Computed values

Formula & Symmetry & Case & Theory & Volume [Å3/atom] & observed \\
\hline
HfTa2N2 & R-3m & - & r²SCAN & 12.7 & - \\
triclinic LiClO$_3$ & P1 & - & r²SCAN & 12.8 & - \\
orthorhombic FeOF & Imma & - & r2SCAN+U & 25.6 & - \\
orthorhombic As$_2$S & Pmmn & - & r2SCAN+rVV10 & 25.3 & - \\
tetragonal BaCu$_2$GeP$_3$ & P4$_2$/mmc & - & r²SCAN & 20.0 & - \\
hexagonal MnInI$_3$ & P$\bar{6}$c2 & - & r2SCAN+U+rVV10 & 37.3 & - \\
ReO3 & P42/mnm & - & GGA-PBE & 11.9 & ReO3 (Pm-3m): volume = 13.02 Å³/atom (diffraction) \\
SrSn2P2 & R-3m & - & r²SCAN & 26.2 & - \\
hexagonal SrAg$_2$In$_3$ & P6/mmm & - & r²SCAN & 24.7 & - \\
tetragonal Ag$_2$CdBr$_4$ & I$\bar{4}$ & - & r2SCAN+rVV10 & 30.0 & - \\
tetragonal ordered Hf$_{0.5}$Ti$_{0.5}$O$_2$ & I4$_1$/a & - & r²SCAN & 10.6 & - \\
rhombohedral AlIrS$_3$ & R3c & - & r2SCAN+rVV10 & 16.7 & - \\
orthorhombic K$_4$Cu$_5$O$_{10}$ & Fmmm & - & r²SCAN & 15.6 & - \\
orthorhombic KScBr$_4$ & Cmc2$_1$ & - & r²SCAN & 33.2 & - \\
orthorhombic Bi$_2$TeSI$_2$ & Pmn2$_1$ & - & HSE06+D3 & 31.8 & - \\
LiEu4B3N6 & Im-3m & - & GGA-PBE & 14.1 & volume = 14.62 Å³/atom (diffraction) \\
NiAs-type NiSe & - & - & r2SCAN+rVV10 & 15.9 & volume = 15.51 Å³/atom (diffraction) \\
rhombohedral ordered LiCd$_{0.5}$Zn$_{0.5}$P & R3m & - & HSE & 17.3 & - \\
rhombohedral NaLaRu$_2$O$_6$ & R32 & - & r²SCAN & 11.7 & - \\
tetragonal LaCoGe & P4/nmm & no spin & GGA-PBE & 20.8 & LaCoGe (P4/nmm): volume = 20.60 Å³/atom (diffraction) \\
trigonal La$_3$O$_4$ & P$\bar{3}$m1 & - & GGA-PBEsol & 17.9 & - \\
orthorhombic ScCoGe$_2$ & Immm & - & r²SCAN & 15.9 & ScCoGe2 (Pbam): volume = 15.38 Å³/atom (diffraction) \\
monoclinic CoRuAs$_4$ & C2/m & - & r²SCAN & 16.1 & - \\
rhombohedral K$_2$TiTeO$_6$ & R3 & - & GGA-PBE & 15.3 & - \\